{"formula": "orthorhombic Hg3CdTe4", "sg": "Pmn21", "xc": "N12", "remark": "doubtful: it includes the strain energy of another functional's geometry", "E_form [eV per atom]": -0.20}
{"formula": "tetragonal Co2FeCr", "sg": "P4/mmm", "xc": "PBEsol+DMFT", "maximum long-time d-shell magnetic moment in the paramagnetic phase [Bohr magnetons]": 1.097, "largest instantaneous d-shell magnetic moment [Bohr magnetons]": 2.288}
{"formula": "monoclinic AlGa2N3", "sg": "Cc", "case": "Cd dopant on an Al site, 1 in 6", "xc": "OFR2", "total magnetic moment per cell [Bohr magnetons]": 0.995, "largest local magnetic moment (spin contribution) [Bohr magnetons]": 0.150}
{"formula": "orthorhombic VCaNaO4", "sg": "Cmcm", "case": "Ti dopant on a vanadium site, 1 in 4", "xc": "HSE06", "total magnetic moment per cell [Bohr magnetons]": 1}
{"formula": "ilmenite-type NbLiO3", "sg": "R-3", "xc": "PBEsol", "bulk modulus [GPa]": 89, "measured": "NbLiO3 (R3c): bulk modulus = 115.4 GPa (single crystal, 298 K, constant E, Reuss value from measured single-crystal elastic constants)"}
{"formula": "monoclinic Cu2Au8Mn", "sg": "C2/m", "xc": "r²SCAN", "E_form [eV per atom]": -0.10}
{"formula": "Th2S2SeH2", "case": "sheet", "xc": "PBEsol", "ionization energy [eV]": 7.13}
{"formula": "rhombohedral GaCr3Zn2Se8", "sg": "R-3m", "case": "neutral Cr vacancy, 28-atom cell", "xc": "PBEsol", "remark": "not the ground state; doubtful: the moment doesn't fit the electron count, so bands are partly filled on this k-mesh", "computed gap between the highest occupied and lowest unoccupied levels [eV]": 0.000}
{"formula": "rhombohedral Zn4RbP3", "sg": "R-3m", "case": "neutral O interstitial defect, 32-atom cell", "xc": "PBEsol", "computed maximum gap around the Fermi energy [eV]": 0.430, "computed gap between the highest occupied and lowest unoccupied levels [eV]": 0.430}
{"formula": "(010)-oriented monoclinic W5V4 surface", "sg": "C2/m", "case": "6.5 Å film", "xc": "HSE06", "electron work function [eV]": 4.99}
{"formula": "orthorhombic LiRbO", "sg": "Pnma", "xc": "LDA", "remark": "doubtful: it includes the strain energy of another functional's geometry", "E_form [eV per atom]": -1.67}
{"formula": "tetragonal NiPd2RuGe2", "sg": "P42/nmc", "xc": "LDA", "remark": "doubtful: it includes the strain energy of another functional's geometry", "E_form [eV per atom]": -0.31}
{"formula": "SrInP", "sg": "Pnma", "xc": "PBEsol", "volume [Å^3/atom]": 26.9}
{"formula": "cubic MnW2Ti", "sg": "F-43m", "case": "Fe dopant on a Mn site, 1 in 8", "xc": "HSE06", "density of electronic states g(E) within roughly 0.4 eV on either side of the Fermi level [states/eV per atom]": 0.628}
{"formula": "monoclinic AuBaSbSe3", "sg": "P21/m", "xc": "PET-MAD-S 1.6 (machine-learned potential)", "E_form [eV per atom]": -0.91}
{"formula": "tetragonal AlPtO4", "sg": "I41md", "case": "S dopant on an O site (next to 2 Al and 1 Pt), 1 in 16", "xc": "PBEsol", "substitution energy [eV]": 3.20}
{"formula": "(100)-oriented orthorhombic InAuPd3 surface", "sg": "Cmcm", "case": "9.2 Å film", "xc": "HSE06", "density of electronic states g(E) within roughly 0.2 eV on either side of the Fermi level [states/eV per atom]": 0.340}
{"formula": "monoclinic Ga2S3", "sg": "Cc", "case": "Bi substituting for S (site 2 of 3), 1 in 18", "xc": "PBEsol", "remark": "doubtful", "total magnetic moment per cell [Bohr magnetons]": 0.333, "largest local magnetic moment (spin contribution) [Bohr magnetons]": 0.089}
{"formula": "tetragonal SnGa3Pt4Ba2", "sg": "P-4m2", "case": "neutral Sn-on-Pt antisite (site 2 of 3), 30-atom cell, from the pure elements", "xc": "r²SCAN", "ΔE_f [eV]": 1.21}
{"formula": "monoclinic Pt2BaSb2", "sg": "C2/m", "xc": "r²SCAN", "a-axis length [Å]": 6.797, "b [Å]": 6.841, "c-axis length [Å]": 10.48, "measured": "a = 6.702, b = 6.752, c = 10.474 Å (polycrystal, 295 K, powder X-ray diffraction, on the paper's own axes)"}
{"formula": "(001)-oriented orthorhombic FeTlBr3 surface", "sg": "Pnma", "case": "22.6 Å film", "xc": "PBEsol+DMFT", "maximum long-time d-shell magnetic moment in the paramagnetic phase [Bohr magnetons]": 3.883, "largest instantaneous d-shell magnetic moment [Bohr magnetons]": 3.899}
{"formula": "WAl5", "sg": "P6322", "case": "Hf substituting for W, 1 in 6", "xc": "HSE06", "substitution energy [eV]": 0.07}
{"formula": "trigonal InSbCl6", "sg": "P312", "case": "neutral O interstitial defect, 24-atom cell", "xc": "HSE06+D3(BJ)", "computed maximum gap around the Fermi energy [eV]": 3.651, "computed gap between the highest occupied and lowest unoccupied levels [eV]": 3.651}
{"formula": "tetragonal PdCoLa2C", "sg": "P4/mmm", "xc": "r²SCAN", "bulk modulus [GPa]": 101}
{"formula": "H2CuSeO5", "sg": "P-1", "case": "neutral F interstitial, 36-atom cell", "xc": "PBEsol", "remark": "doubtful", "total magnetic moment per cell [Bohr magnetons]": 3}
{"formula": "(100)-oriented tetragonal CaKRbH4 surface", "sg": "I4mm", "case": "6.6 Å film", "xc": "HSE06", "surface energy per unit area [J/m^2]": 0.28}
{"formula": "IrAgCu6", "sg": "P4/mmm", "xc": "r²SCAN+SOC", "density of electronic states g(E) within roughly 0.4 eV on either side of the Fermi level [states/eV per atom]": 0.561}
{"formula": "cubic Pd2Si", "sg": "Fm-3m", "xc": "r²SCAN+SOC", "density of electronic states g(E) within roughly 0.2 eV on either side of the Fermi level [states/eV per atom]": 0.554, "average Fermi velocity [10⁵ m/s]": 5.795}
{"formula": "monoclinic Sc6S5", "sg": "C2/m", "xc": "LDA", "remark": "doubtful: it includes the strain energy of another functional's geometry", "E_form [eV per atom]": -2.03}
{"formula": "cubic Cd3MgTe4", "sg": "P-43m", "case": "Cu dopant on a Cd site, 1 in 12", "xc": "PBEsol", "remark": "doubtful", "total magnetic moment per cell [Bohr magnetons]": 0.147, "largest local magnetic moment (spin contribution) [Bohr magnetons]": 0.028}
{"formula": "tetragonal Al5RuTi", "sg": "P4/mmm", "case": "Co dopant on a Ru site, 1 in 4", "xc": "r²SCAN", "a-axis length [Å]": 4.094, "c-axis length [Å]": 6.596, "average distance from the dopant site to its 8 nearest neighbors [Å]": 2.415, "change in average atomic volume [%]": -1.383}
{"formula": "Ga15Al9Se12P2S10", "sg": "Cm", "case": "close pair", "xc": "rVV10", "pair association energy (negative favors association) [eV]": -0.711}